Computed values

Q: What does PBE+D3(BJ) give for trigonal ordered SnS1.5Se0.5 (P3m1)?
A: The calculated E_g (direct) is 1.050 eV.

Task: estimate the HSE06@PBE result for an isolated sheet of ZrSn2S6.
Answer: calculated band gap 1.86 eV

Q: What does SevenNet-l3i5 (machine-learned potential) give for TaNbCN (C2)?
A: The formation energy is -0.61 eV per atom.

Task: estimate the DFT (PBEsol) result for hexagonal HfTiAl3C4 (P-6m2).
Answer: calculated band gap 0.00 eV

Task: estimate the WC result for cubic LiMg2Hg (Fm-3m) (using the LiMg2Tl cell parameters).
Answer: mean density of states in a window of roughly ±0.2 eV centred on E_F 0.266 states/eV per atom and average electron speed at the Fermi level 11.00 10⁵ m/s

Task: estimate the DFT (PBEsol) result for tetragonal ScH2F (P4/mmm).
Answer: atomic volume 15.0 Å³/atom

Q: What does r2SCAN meta-GGA give for tetragonal Rb2CsScF6 (I4/m) ((110)-plane biaxial strain: -2.4%)?
A: The calculated E_g (direct) is 7.146 eV.

Task: estimate the MACE-MPA-0 (machine-learned potential) result for orthorhombic Pb2ZrNbO6 (Pmm2) (remark: without LO-TO splitting).
Answer: highest Γ-point phonon frequency 619 1/cm

Q: What does DFT (PBE) give for monoclinic Hf2CN (Cm)?
A: The density ρ is 13.03 g cm⁻³, the average nearest-neighbor distance is 2.286 Å, the length of lattice vector a is 16.70 Å, the b-axis length is 3.219 Å, the cell parameter along the c axis is 5.446 Å and the conventional unit cell angle β is 90.03 °.

Task: estimate the DFT-LDA result for trigonal AgCu (P3m1) ((11-20)-plane biaxial strain: -2.25%).
Answer: atomic volume 13.5 Å³/atom

Q: What does DFT (PBE) give for hexagonal BaH2?
A: The atomic volume is 17.1 Å³/atom.
In the lab, BaH2 (Pnma) shows a volume of 18.54 Å³/atom (diffraction).

Q: What does LAK give for tetragonal Ba2RuTaO6 (P4/mmm)?
A: The atomic volume is 13.9 Å³/atom.

Q: What does PET-MAD-S 1.6 (machine-learned potential) give for SiGe2N4 (P21/m)?
A: The atomic volume is 11.6 Å³/atom.

Q: What does PET-MAD-S 1.6 (machine-learned potential) give for InGaAl2P4 (Pm) (+2.25% shear strain between [001] and [100])?
A: The E_strain is 1.354 meV/atom and the tangential stress is 0.838 GPa.

Q: What does PET-OMAD-S (machine-learned potential) give for HfSiC2 (Pm)?
A: The atomic volume is 12.1 Å³/atom.

Task: estimate the DFT (PBE) result for rhombohedral Rh2O3 (R-3c) ((10-10)-plane biaxial strain: +1%).
Answer: calculated band gap 0.60 eV
When unstrained Rh2O3 (corundum, R-3c) is measured, the optical gap is 1.22 eV (298 K, indirect, reflectance).